{"formula": "anti-ThCr2Si2-type BiGd2O2", "xc": "EV93", "density of states within about 0.2 eV of the Fermi level [states/eV per atom]": 0.132, "spin polarisation near the Fermi level [%]": -7.98, "largest spin moment on one atom [μB]": 6.747}
{"formula": "Sb4SSeTe4", "case": "2D sheet, uniaxial strain of +2% parallel to the shortest primitive vector", "xc": "r2SCAN meta-GGA", "remark": "doubtful", "electron affinity [eV]": 4.21}
{"formula": "N3I", "sg": "Cmc2_1", "case": "4 GPa", "xc": "HSE06+D3", "lattice constant a [Å]": 5.735, "lattice constant b [Å]": 12.06, "lattice constant c [Å]": 3.950, "density [g/cm³]": 4.107, "mean distance to the nearest neighbour [Å]": 1.399, "mean distance from the I site to its first shell of neighbours [Å]": 2.105}
{"formula": "Ge2Bi2S2Te3", "sg": "R3m", "case": "ε_biax = -1.6% in the (0001) plane", "xc": "r2SCAN+rVV10", "energy relative to the unstrained cell [meV/atom]": 4.117, "mean in-plane stress, positive in tension [GPa]": -1.450}
{"formula": "Al3Co3NbTa", "sg": "P4mm", "case": "ε_biax = +1% in the (001) plane", "xc": "DFT-LDA", "computed band gap [eV]": 0.00}
{"formula": "RuRh2Al3", "sg": "P4/mmm", "xc": "MACE-MPA-0 (machine-learned potential)", "volume [Å³/atom]": 13.5}
{"formula": "MnFeNi4Ga2", "sg": "P4/mmm", "xc": "GGA-PBEsol", "density of states within about 0.2 eV of the Fermi level [states/eV per atom]": 0.747, "spin polarisation near the Fermi level [%]": -48.60, "largest spin moment on one atom [μB]": 3.177}
{"formula": "C18H8B2N4O4", "sg": "P-1", "measured": "a = 5.962, b = 6.024, c = 12.686 Å (single crystal, 173 K, single-crystal X-ray diffraction, on the paper's own axes)", "xc": "r2SCAN+D3(BJ)", "remark": "doubtful: two programs disagree under rVV10", "lattice constant a [Å]": 5.824}
{"formula": "AlCu3", "sg": "P6_3/mmc", "case": "(10-10) plane strained biaxially by -2.25%, remaining dimensions unchanged", "xc": "GGA-PBEsol", "density of states within about 0.2 eV of the Fermi level [states/eV per atom]": 0.302, "energy relative to the unstrained cell [meV/atom]": 14.28, "mean in-plane stress, positive in tension [GPa]": -8.708}
{"formula": "Mg2As2O7", "sg": "P-1", "case": "using the Mg2V2O7 cell parameters", "xc": "GGA-PBEsol", "remark": "doubtful", "hole mass (harmonic mean over directions) [m_e]": 4.882}
{"formula": "Zn4CsAs3", "sg": "P4/mmm", "measured": "volume = 23.08 Å³/atom (200 K, diffraction)", "xc": "MACE-MPA-0 (machine-learned potential)", "volume [Å³/atom]": 24.3}
{"formula": "Ga2In2BAs5", "sg": "Imm2", "case": "Imm2 ordering, 20% unlike pairs", "xc": "r2SCAN meta-GGA", "computed band gap [eV]": 0.18}
{"formula": "Mg2C3", "sg": "Pnnm", "case": "-2% biaxial strain in the (001) plane", "xc": "GGA-PBEsol", "energy relative to the unstrained cell [meV/atom]": 6.129, "mean in-plane stress, positive in tension [GPa]": -3.837}
{"formula": "Al3B3As4Sb2", "sg": "P3m1", "xc": "AM05", "formation energy [eV/atom]": 0.17}
{"formula": "FeCrV2", "sg": "Fm-3m", "case": "[110], [001] shear strain component = +4.5%", "xc": "WC", "density of states within about 0.2 eV of the Fermi level [states/eV per atom]": 0.477, "mean Fermi velocity [10⁵ m/s]": 2.738}
{"formula": "C6H10Br2HgN2S4", "sg": "P-1", "case": "6 GPa", "xc": "r2SCAN+D3(BJ)", "remark": "doubtful", "electron effective mass [m_e]": 1.94}